Task: estimate the PBE+D3(BJ) result for B3 aluminium phosphide.
Answer: cell volume per atom 20.5 A^3/atom

Q: What does DFT (PBE) give for CdZnO$_{2}$ (Cm)?
A: The cell volume per atom is 14.6 A^3/atom.

Q: What does SevenNet-l3i5 (machine-learned potential) give for zinc metasilicate (R3c)?
A: The cell volume per atom is 8.7 A^3/atom.
In the lab, ZnSiO3 (C2/c) shows a volume of 11.05 Å³/atom (diffraction).

Task: estimate the DFT (LDA) result for ordered Al0.125In0.125Ga0.75As (#6).
Answer: cell volume per atom 23.0 A^3/atom

Q: What does PBE+D3(BJ) give for β-InSe (P63/mmc)?
A: The cell volume per atom is 29.2 A^3/atom.

Q: What does DFT (PBEsol) give for L12 Cu$_{3}$Pt?
A: The cell volume per atom is 12.4 A^3/atom.

Task: estimate the DFT (LDA) result for LiBiO3 (R-3).
Answer: cell volume per atom 12.0 A^3/atom

Q: What does DFT (PBE) give for W$_{2}$MoSi$_{6}$ (C222)?
A: The cell volume per atom is 13.6 A^3/atom.

Task: estimate the DFT (PBEsol) result for Li$_{3}$InGa (R3m).
Answer: cell volume per atom 16.7 A^3/atom

Q: What does SevenNet-0 (machine-learned potential) give for alpha-aluminum oxide (R$\bar{3}$c)?
A: The cell volume per atom is 8.8 A^3/atom.
As measured, it has a volume of 8.50 Å³/atom (diffraction).

Q: What does DFT (PBEsol) give for In$_{2}$AlGa$_{3}$Sb$_{2}$As$_{4}$ (C2)?
A: The cell volume per atom is 26.5 A^3/atom.

Q: What does revPBE+D3(BJ) give for Cd5HgS3Te3 (Pm)?
A: The cell volume per atom is 29.3 A^3/atom.

Task: estimate the PET-OMat-S (machine-learned potential) result for Cd$_{2}$Zn$_{8}$Te$_{5}$SSe$_{4}$ (Pm).
Answer: cell volume per atom 27.4 A^3/atom

Q: What does PBE+D3(BJ) give for PTaC$_{2}$ (P3m1)?
A: The cell volume per atom is 13.3 A^3/atom.

Q: What does DFT (PBE) give for CaLa$_{5}$ (C2/m)?
A: The cell volume per atom is 37.9 A^3/atom.

Task: estimate the DFT (LDA) result for Hf$_{3}$Co$_{2}$RuB$_{3}$ (Amm2).
Answer: cell volume per atom 11.6 A^3/atom

Task: estimate the DFT (PBEsol) result for wurtzite ZnS (P63mc).
Answer: cell volume per atom 19.2 A^3/atom
In experiments on it, the volume is 19.81 Å³/atom (diffraction).

Task: estimate the rev-vdW-DF2 result for PbSnO2 (P4mm).
Answer: cell volume per atom 19.0 A^3/atom

Q: What does DFT (PBEsol) give for GeSnSi$_{4}$N$_{8}$ (Pm)?
A: The cell volume per atom is 11.6 A^3/atom.

Q: What does DFT (PBEsol) give for In$_{2}$NAs (R3m)?
A: The cell volume per atom is 21.3 A^3/atom.

Q: What does PET-OMat-S (machine-learned potential) give for InAlPAs (P3m1)?
A: The cell volume per atom is 24.9 A^3/atom.

Q: What does DFT (PBE) give for Nb3W (Fm-3m)?
A: The cell volume per atom is 17.4 A^3/atom.

Task: estimate the PBE+D3(BJ) result for K$_{2}$SeBr$_{3}$Cl$_{3}$ (R$\bar{3}$m).
Answer: cell volume per atom 29.1 A^3/atom

Task: estimate the DFT (r2SCAN) result for PbSiGe2 (I-42d).
Answer: cell volume per atom 25.8 A^3/atom